PET-OMat-S (machine-learned potential) gives a two-dimensional crystal of ZrTiSe4 (remark: without LO-TO splitting) a highest zone-center phonon of 275 cm-1.

PBE predicts that wurtzite gallium nitride (+2.4% [1-100] uniaxial strain) (remark: without LO-TO splitting) has a highest zone-center phonon of 670 cm-1. As measured, unstrained GaN (P63mc) has a highest zone-centre phonon of 692 cm⁻¹ (300 K, inelastic x-ray scattering).

MACE-MPA-0 (machine-learned potential) gives rhombohedral In4PAs3 [R3m] (remark: without LO-TO splitting) a highest zone-center phonon of 302 cm-1.

SevenNet-0 (machine-learned potential) predicts that rhombohedral HfVO4 [R-3m] (remark: without LO-TO splitting) has a highest zone-center phonon of 606 cm-1.

MACE-MPA-0 (machine-learned potential) predicts that tetragonal Cd2ZrTiO6 [P4/mmm] (remark: without LO-TO splitting) has a highest zone-center phonon of 770 cm-1.

PET-OMat-S (machine-learned potential) gives rock-salt NbC [Fm-3m] (remark: without LO-TO splitting) a highest zone-center phonon of 476 cm-1. As measured, NbC (Fm-3m) has a zone-centre TO phonon of 567 cm⁻¹ (zone-centre optical mode, TO and LO not distinguished).

SevenNet-l3i5 (machine-learned potential) predicts that trigonal SiAl2 [P-3m1] (remark: without LO-TO splitting) has a highest zone-center phonon of 283 cm-1.

LDA predicts that a two-dimensional crystal of GeSe (germanium selenide) (remark: without LO-TO splitting) has a highest zone-center phonon of 237 cm-1.